SiZr₃O₈ (Pmm2) was studied in r²SCAN+D3(BJ) (remark: doubtful: it includes the strain energy of another functional's geometry), where its formation enthalpy equals -3.33 eV per atom.
ZrHfSe₄ (I-4m2) (uniaxial strain ε = +1.5% along [001]) was studied in DFT (PBEsol), where its ⟨ε_⊥⟩ equals -0.092 %.
Cd₂SSe (P3m1) ((0001) in-plane biaxial strain of +0.75%) was studied in DFT (PBEsol), where its volume per atom equals 26.7 Å³/atom.
platinum difluoride (P4₂/mnm) was studied in MS2, where its computed band gap E_g equals 0.00 eV.
Ga₆In₂Se₅S₃ (P3m1) (under 0.5 GPa) was studied in PBE+D3(BJ), where its a-axis length equals 3.762 Å, its lattice parameter c equals 31.58 Å, its ρ equals 4.887 g/cc, its mean NN distance equals 2.471 Å, its shortest In–X distance (X in the first shell) equals 2.504 Å and its longest In–X distance (X = first-shell neighbor) equals 2.610 Å.
Within DFT (r2SCAN), Zr₅HfN₆ (C2/m) ((010) in-plane biaxial strain of -0.75%) is found to have a DOS near E_F (about ±0.4 eV) of 0.304 states/eV per atom, a total energy per atom referenced to zero strain of 2.324 meV per atom and an average in-plane stress (tensile positive) of -3.933 GPa.
aluminum (Im-3m) was studied in r²SCAN+rVV10, where its DOS near E_F (about ±0.2 eV) equals 0.388 states/eV per atom and its average Fermi velocity equals 16.53 10⁵ m/s.
Within DFT (PBEsol), GeZnO₂ (P4/nmm) is found to have an a-axis length of 3.810 Å, a lattice parameter c of 8.039 Å, a ρ of 4.838 g/cc and a mean NN distance of 2.047 Å.
NbZrBa₂O₆ (Fm-3m) was studied in SevenNet-l3i5 (machine-learned potential), where its bulk elastic modulus equals 155 GPa.
Within PET-OMat-S+D3(BJ) (machine-learned potential), AsSb₃Se₃Te₃ (Cm) is found to have a volume per atom of 28.5 Å³/atom.
wurtzite gallium phosphide was studied in DFT (LDA) (remark: without LO-TO splitting), where its top zone-centre optical mode equals 378 1/cm. When GaP (zinc blende, F-43m) is measured, the highest zone-centre phonon is 367.3 cm⁻¹ (300 K, Raman scattering).
Within DFT (PBE), a sheet of ZrPtS2Se2 (+3% uniaxial strain in its plane, at right angles to a shortest lattice vector, other dimensions held) (remark: doubtful) is found to have an ionisation energy of 5.41 eV.
Sn₂AlInO₆ (R3) ((0001) in-plane biaxial strain of -1%) was studied in DFT (LDA), where its CBM effective mass equals 1.58 m_0.
wurtzite zinc selenide (P6₃mc) was studied in DFT (PBE) (remark: doubtful), where its low-frequency dielectric constant equals 10.5. When ZnSe (F-43m) is measured, the static permittivity is 9.1 (clamped).
Within PET-OMat-S (machine-learned potential), ZrHfPb₂O₆ (P4mm) ((100) in-plane biaxial strain of +1%) is found to have a volume per atom of 14.9 Å³/atom.
Within PET-OMat-S (machine-learned potential), SnZn₂GeN₄ (Pc) is found to have a formation enthalpy of -0.11 eV per atom.